Simulation summary

MgLu2Ga [No. 225]
functional: MACE-MPA-0 (machine-learned potential)
cell volume per atom: 23.2 Å³ per atom

InAlP2 [R3m], on the lattice of GaAlP2
functional: DFT (r2SCAN)
average electron effective mass: 0.33 m₀

Ni2Y [No. 227]
functional: DFT-PBE
DOS near EF (about ±0.2 eV): 0.558 states/eV per atom
G_VRH: 51.53 GPa
E_Hill: 136.2 GPa
C11: 184.1 GPa
C12: 99.19 GPa
C44: 58.64 GPa

GaAl2N3 [No. 71], ε_[100] = +1.6%, uniaxial
functional: HSE06@PBE
computed minimum vertical band gap: 4.034 eV
measured: GaAl2N3 (alloy, P63mc): band gap = 4.87 eV (film, optical transmittance and reflectance)

Al2Ru [No. 225], cell parameters taken from Al2Cu
functional: PET-OMAD-S (machine-learned potential)
minimum optical phonon frequency ω_min at the Γ point (imaginary modes negative): 287.1 cm^-1

MgO [F-43m], on the lattice of ZnO
functional: SCAN
computed minimum vertical band gap: 4.309 eV
measured: unstrained MgO (rocksalt, Fm-3m): band gap = 7.5 eV (approximate value)

In2GaAl2P5 [No. 8]
functional: HSE06@PBE
computed minimum vertical band gap: 2.241 eV

HfZr3O8 [No. 121]
functional: DFT-PBEsol
cell volume per atom: 11.0 Å³ per atom

GeSiN2O [No. 4], -1.2% biaxial strain parallel to (001)
functional: PET-OMat-S (machine-learned potential)
elastic strain energy: 2.887 meV per atom
average of the two in-plane principal stresses (tension taken as positive): -2.976 GPa

Zn7S4Se3 [R3m], R3m order with 43% unlike pairs
functional: PET-MAD-S 1.6 (machine-learned potential)
ΔHf: -0.95 eV per atom

Sn2BiNbO6 [No. 123]
functional: DFT-PBE
cell volume per atom: 15.5 Å³ per atom

In3Al3PAs5 [No. 8]
functional: PET-MAD-S 1.6 (machine-learned potential)
cell volume per atom: 25.1 Å³ per atom